Computed values

In experiments on unstrained Ag3AsSe3 (R3c), the volume is 23.06 Å³/atom (diffraction). r2SCAN meta-GGA predicts that Ag₃AsSe₃ (No. 161) ((0001) in-plane biaxial strain of +0.75%) has a volume of 24 Å³/atom.
DFT (PBEsol) predicts that Ca₂Co₃Cd (No. 166) (parallel (FM) spin order) has a volume of 17 Å³/atom.